HSE12 run on tetragonal AlRhIrTi (I-4m2, tetragonal) finished: density of states within about 0.2 eV of the Fermi energy = 0.182 states/eV per atom, average band velocity magnitude at EF = 8.904 10⁵ m/s
HSE06 hybrid DFT run on tetragonal Ir3Ge (I4/mcm, tetragonal) finished: θD^el = 370.1 K
GGA-PBEsol run on orthorhombic Sn2InPtBa (Imm2, orthorhombic) finished: θD^el = 199.1 K
optB86b-vdW run on trigonal ordered WS1.25Se0.75 (P3m1, trigonal), 0.5 GPa finished: cell volume per atom = 18.7 Å3/atom
LAK run on ZrCoNiSi2 (I-4m2), +2% uniaxial strain along [001] finished: net spin moment = 0.29 Bohr magnetons per atom
r²SCAN+rVV10 run on trigonal PbSrSO6 (P312, trigonal) (remark: doubtful) finished: direction-averaged hole mass mh (harmonic mean) = 4.410 m_0
r2SCAN meta-GGA run on Cs2La2SSe3 (P3m1) finished: unit cell dimension a = 4.443 Å, lattice parameter c = 16.60 Å, crystallographic density Dx = 4.756 g cm⁻³, average nearest-neighbor distance = 3.159 Å
AM05 run on tetragonal ZnAu2Pt (P4/mmm, tetragonal) finished: formation energy = -0.25 eV/atom
mBJ run on ZnGa2GeN4 (I-42m), +4.5% biaxial strain in the (001) plane finished: calculated min. direct gap = 2.512 eV; vs measured: unstrained ZnGa2GeN4 (alloy, P63mc): band gap 3.02 eV
DD-RSH-CAM run on scheelite-type LaAsO4 finished: calculated min. direct gap = 8.130 eV
GGA-PBEsol run on monoclinic ordered Si0.5Sn0.25Ge0.25 (Cc, monoclinic), uniaxial strain ∥ [001]: +2%, transverse dimensions constant finished: calculated bandgap = 0.38 eV
r²SCAN+rVV10 run on trigonal Mo2NbSe2Te4 (P3m1, trigonal), 4.5 GPa finished: cell volume per atom = 23.0 Å3/atom
SevenNet-l3i5 (machine-learned potential) run on CaHOF (R3m) (remark: without LO-TO splitting) finished: highest phonon wavenumber at q = 0 (without LO–TO splitting) = 3518 1/cm
HSE06 hybrid DFT run on LuFe2Si2 (I4/mmm) finished: calculated bandgap = 0.00 eV
PET-MAD-S 1.6 (machine-learned potential) run on orthorhombic BiCdMgLi2Sb (Pmm2, orthorhombic) finished: cell volume per atom = 25.5 Å3/atom
TASK run on O1-NiO2 (P-3m1, trigonal) finished: calculated bandgap = 1.06 eV
r²SCAN+D3(BJ) run on tetragonal Ga2AgNaS4 (I-42m, tetragonal) finished: electron band mass = 0.23 m_0
vdW-DF-C09 run on YSeCl (F-43m) finished: B0 = 71 GPa
OFR2 run on Sr2CdO3 (Imm2), +1.6% biaxial strain in the (001) plane finished: cell volume per atom = 16.0 Å3/atom
PET-MAD-S 1.6 (machine-learned potential) run on monoclinic CdPt2La2 (C2/m, monoclinic) finished: cell volume per atom = 24.1 Å3/atom
GGA-PBEsol run on Ir5LiAl4 (P4/mmm) finished: lowest ω_opt(Γ) (< 0 if imaginary) = 62.79 1/cm, phonon-limited basal-plane resistivity at room temperature = 3.364 micro-ohm cm, phonon-limited electrical resistivity ρc at room temperature = 3.890 micro-ohm cm, electron-phonon coupling constant λ = 0.157, average distance an electron travels between collisions at room temperature = 44.28 nm
HISS run on orthorhombic Pt4VMnTi2 (Cmmm, orthorhombic) finished: cell volume per atom = 15.1 Å3/atom
DFT-LDA run on rhombohedral Cu5W (R32, rhombohedral) finished: formation energy = 0.35 eV/atom
HSE06 hybrid DFT run on cubic Cu4ScMg (F-43m, cubic) finished: ν (Hill average) = 0.266, longitudinal wave velocity of the polycrystalline aggregate = 5.277 km/s, S-wave velocity of the polycrystalline material = 2.979 km/s, θD^el = 401.4 K